cubic chromium fluoride (CrF3) [Fd-3m] was studied in r²SCAN, where its crystallographic density Dx equals 2.76 g/cm^3, its energy above the convex hull of competing phases equals 18 meV/atom and its cohesive energy of the solid equals 4.62 eV/atom. In the lab, CrF3 (R-3c) shows a density of 3.8 g/cm³ (288 to 298 K) and a cohesive energy of 4.35 eV per atom (heats of formation). LaAuSn [Pnma] was studied in r²SCAN, where its bulk modulus equals 58 GPa. RbNi(CN)2Cl [I4/mmm] was studied in r²SCAN, where its computed bandgap energy equals 2.06 eV. Within PBE0, monoclinic K1 O8 S2 Sc1 [C2/m] is found to have a mean atomic volume of 15.3 Å³ per atom. cubic Ru-Nb-Al compound Ru2NbAl [Fm-3m] was studied in the RPA on formation and cohesion (on PBE's orbitals), where its formation energy in the random phase approximation equals -0.68 eV/atom and its cohesive energy in the random-phase approximation equals 6.46 eV/atom. cubic H1 O1 Th1 [F-43m] was studied in PBE, where its magnetization M equals 0.00 μB per atom. Within HSE06, orthorhombic barium cadmium oxide (BaCdO2) [Pnma] is found to have a computed Eg (direct) of 2.45 eV, a crystallographic density Dx of 6.92 g/cm^3 and an energy above the convex hull of competing phases of -26 meV/atom. Nb2Zn [I4/mmm] was studied in r²SCAN, where its crystallographic density Dx equals 8.32 g/cm^3, its energy above the convex hull of competing phases equals 149 meV/atom, its cohesive energy of the solid equals 4.76 eV/atom and its N(EF) equals 0.77 per eV per atom. orthorhombic tantalum oxide (Ta2O5) [Pmmn] was studied in r²SCAN, where its computed bandgap energy equals 2.86 eV. Measurements on Ta2O5 (phase not stated) find a band gap of 3.85 eV (crystalline). rhombohedral Ac2 F4 Se1 [R-3m] was studied in DD-r2SCANH with spin-orbit coupling, where its DD-r2SCANH minimum direct gap minus fundamental gap equals 0.00 eV. orthorhombic potassium cadmium phosphide (KCdP) [Pnma] was studied in HSEsol, where its formation energy from the elements equals -0.38 eV/atom. Within r²SCAN, Li2ZnN2 [P42/nmc] is found to have a crystallographic density Dx of 3.42 g/cm^3, an energy above the convex hull of competing phases of 516 meV/atom, a cohesive energy of the solid of 2.71 eV/atom and a N(EF) of 0.19 per eV per atom. Within LDA against the same mixture, orthorhombic iridium silicide (Ir2Si) [Pnma] (compare: mixture) is found to have an E(compound) − E(competing-phase mixture) in DFT-LDA of 37 meV/atom. Cs3LiPb4 [R3m] was studied in PBE, where its mean atomic volume equals 53.1 Å³ per atom. Within r²SCAN, trigonal Nb-Mo-Be compound NbMoBe4 [P-3m1] is found to have a mean atomic volume of 11.0 Å³ per atom. tetragonal manganese molybdenum oxide (MnMoO4) [I-4] was studied in r2SCAN+U+rVV10, where its crystallographic density Dx equals 2.19 g/cm^3. In experiments on MnMoO4 (monoclinic, C2/m), the density is 4.05 g/cm³ (298 K). orthorhombic lithium tantalum boride (LiTa3B6) [Amm2] was studied in PBE, where its mean atomic volume equals 10.9 Å³ per atom. montroydite (HgO) was studied in r2SCAN+rVV10, where its mean atomic volume equals 17.0 Å³ per atom. In experiments on it, the volume is 16.07 Å³/atom (diffraction). Within r2SCAN+U+rVV10, orthorhombic zinc iron oxide (ZnFeO2) [Fdd2] is found to have a crystallographic density Dx of 5.32 g/cm^3 and an energy above the convex hull of competing phases of 60 meV/atom. rhombohedral sodium gadolinium bromide (Na3GdBr6) [R-3] (metal: Na, start: crystal) was studied in r²SCAN, where its Q_red (first step, Na uptake) equals 19 mAh/g and its Qox (first step, Na extraction) equals 104 mAh/g. Within PBE, cubic perovskite CsEuF3 is found to have a magnetization M of 1.39 μB per atom. rhombohedral nickel titanium ruthenium oxide (Ni2TiRuO6) [R3] was studied in r²SCAN, where its highest magnetic moment on any atom equals 1.52 μ_B, its saturation magnetisation μ_0M_s equals 0.23 T and its magnitude of the spin polarization at the Fermi level equals 100 %. Within r2SCAN+rVV10, tetragonal cesium nickel selenide (CsNi2Se2) [I4/mmm] is found to have a mean atomic volume of 22.1 Å³ per atom. Within r2SCAN+rVV10, NaAgHgO2 [Cc] is found to have a crystallographic density Dx of 7.73 g/cm^3 and a cohesive energy of the solid of 2.86 eV/atom.